Crystal; Space group; System; Theory; Mean atomic volume [Å³ per atom]; experiment
rhombohedral Al1 B2 Ga1 N4; R3m; -1% (0001) biaxial strain; mBEEF; 8.2; -
rhombohedral Be1 Hg1 S5 Zn3; R3m; -; r2SCAN meta-GGA; 19.7; -
monoclinic germanium(IV) chloride; C2/c; under 3 GPa pressure; HSE06+D3(BJ); 23.4; GeCl4 (P21/c) at ambient pressure: volume = 29.76 Å³/atom (193 K, diffraction)
monoclinic As1 Ga1 Na1; C2/m; -; DFT (PBEsol); 23.2; -
orthorhombic Ge3 Si6 Sn1; Imm2; -; DFT (PBEsol); 22.0; -
monoclinic Lu2 S7 Si2; C2/m; -; r2SCAN meta-GGA; 23.6; -
rhombohedral Al1 Ga5 In1 Sb7; R3m; -; HSE06 hybrid DFT; 29.8; -
Lu2CuO4; Cmce; -; r2SCAN meta-GGA; 11.7; -
BaSr3O4; Pm-3m; -; r2SCAN+D3(BJ)-ATM; 18.2; -
orthorhombic Hf1 N4 Ta1 V2; Pmm2; -; DFT (PBEsol); 9.9; -
LaAg2Ga2; I4/mmm; -; SOGGA; 20.1; -
tetragonal C1 Sc2 Sn2 Y2; I4/mmm; -; r2SCAN meta-GGA; 23.1; -
tetragonal Br2 F2 K1 Ti1; P4/mmm; -; SevenNet-0 (machine-learned potential); 23.7; -
cubic Ir2 Li1; Fd-3m; -; DFT (PBEsol); 15.7; -
SnPb3Ge8; Cm; -; HSE06 hybrid DFT; 27.9; -
CsPbIrH6; P3m1; -; PET-OMAD-S (machine-learned potential); 15.4; -
zincblende magnesium selenide; -; -; rSCAN; 26.1; -
monoclinic Pb5 S4 Se1; C2/m; -; r2SCAN meta-GGA; 27.2; -
monoclinic Mo2 Nb1 Ta1; Pm; -; DFT (PBEsol); 16.3; -
trigonal Mo3 Se7 Te1 W1; P3m1; under 4.5 GPa pressure; r2SCAN+rVV10; 19.7; -
titanium mononitride; -; -2.4% (111) biaxial strain; HSE06 hybrid DFT; 9.0; unstrained TiN (Fm-3m): volume = 9.51 Å³/atom (diffraction)
orthorhombic C1 Ge3 Si1; Imm2; -; r2SCAN meta-GGA; 17.6; -
monoclinic silicon dioxide; Cc; +0.8% (010) biaxial strain; non-SCC DFTB (tight binding); 14.5; unstrained SiO2 (Cc): volume = 14.65 Å³/atom (diffraction)
tetragonal Nb1 Pd2 Ti1; P4/mmm; -; HSE06 hybrid DFT; 15.6; -